Simulation summary

HfGeSi4N8 (No. 82) by PBEsol => unit-cell edge length a 6.748 Å, lattice parameter c 6.594 Å
diamond cubic elemental silicon (No. 227), (0 0 1) face, 9.6-Å-thick slab passivated with hydrogen by PBE => surface formation energy with respect to the bulk and H2 molecules 0.467 J/m^2
O3-type sodium cobalt oxide, (11-20) face, 5.9 Å thick by revPBE => calculated band-gap energy 0.0 eV
monoclinic indium(II) selenide (No. 12) by r²SCAN (remark: doubtful: it includes the strain energy of another functional's geometry) => heat of formation -0.6 eV per atom [observed: InSe (phase not stated): formation enthalpy = -118 kJ/mol (powder, 298.15 K, uncertainty 13 kJ/mol, auxiliary data not documented, oxygen combustion calorimetry)]
SrPd2P2 (I4/mmm), (100) surface, 8.4 Å film by r²SCAN => ⟨d_NN⟩ 2.481 Å, vertical distance between the film's topmost and bottommost nuclei 6.471 Å, minimum distance between any two atoms 2.175 Å
Ti2HfN3 (No. 164) by PET-OMAD-S (machine-learned potential) => atomic volume 10 A^3/atom
Al3Pt2 (No. 164), (10-10) face, 14.6 Å thick by PBEsol => DOS within ~0.2 eV of E_F 0.247 states/eV per atom
AuNi2Ir (No. 47) by PBE => unit-cell edge length a 2.734 Å, cell parameter along the b axis 3.569 Å, lattice parameter c 5.581 Å, calculated density 15.45 g/cm^3, ⟨d_NN⟩ 2.577 Å, minimum distance between any two atoms 2.505 Å
Rb (Im-3m), K substituting for Rb, 1 in 32 by r²SCAN => DOS within ~0.4 eV of E_F 0.844 states/eV per atom
AuSrSi3 (No. 107) by r²SCAN => DOS within ~0.2 eV of E_F 0.245 states/eV per atom
InGa2P2As (Imm2), (100) surface, 4.0 Å film by BLYP (remark: doubtful: it includes the strain energy of another functional's geometry) => E_surf 0.4 J/m^2
TiHf3N4 (No. 221), Nb substitutional on Ti (Nb_Ti), 1-in-4 replacement by SCAN => DOS within ~0.4 eV of E_F 0.352 states/eV per atom
Cd2AsPSe6, sheet by WC (remark: doubtful) => electron affinity 4.6 eV
BiSb3Se6, Cd substitutional on Sb (Cd_Sb) (site 1 of 3) in a sheet, 1-in-6 replacement by PBEsol (remark: doubtful) => substitutional energy 0.0 eV
NbGeCSi (No. 156), (11-20) face, 5.5 Å thick by PBE => E_surf 1.2 J/m^2
Cs2ClBr (No. 123), neutral Br vacancy (V_Br), 32-atom cell, chemical potentials of the pure elements by LDA (remark: doubtful: it includes the strain energy of another functional's geometry) => ΔE_f 5.0 eV
ZrWSi2 (No. 26) by r²SCAN => DOS within ~0.2 eV of E_F 0.545 states/eV per atom
Ca4PSbO (No. 107), (1 0 0) face, 6.8 Å thick by PBEsol => E_surf 0.9 J/m^2
SnTaSe4 (No. 10), nanosheet, number of layers: 1 by LDA => calculated band-gap energy 0.0 eV
NiPdSi2 (No. 11), (0 1 0) face, 5.1 Å thick by PBEsol => WF 4.6 eV
Ga8TeSSe6 (No. 8) by PBE+D3(BJ) => effective mass of electrons 0.12 m0
MoW2Si6 (No. 12), (1 0 0) face, 3.9 Å thick by RPBE => WF 4.5 eV
β-manganese(IV) oxide (No. 136) by PBE (remark: not the ground state; doubtful) => DOS within ~0.2 eV of E_F 0.143 states/eV per atom, spin polarization P close to the Fermi level 91.01 %
zinc-blende mercury(II) telluride by PBE+D3 (remark: doubtful) => Hill-averaged shear modulus G_H 9.26 GPa, aggregate Young's modulus Y (VRH) 25.73 GPa, elastic tensor component C11 45.17 GPa, elastic tensor component C12 35.86 GPa, elastic tensor component C44 14.62 GPa, Poisson's ratio (Voigt–Reuss–Hill average) 0.390 [observed: shear modulus = 14.7 GPa, Young's modulus = 39.4 GPa (290 K, Hill average from single-crystal stiffnesses), C11 = 54.1 GPa (300 K), C12 = 36.6 GPa (cubic), C44 = 21.1 GPa (zinc blende, 300 K), Poisson's ratio = 0.344 (isotropic average of measured elastic constants)]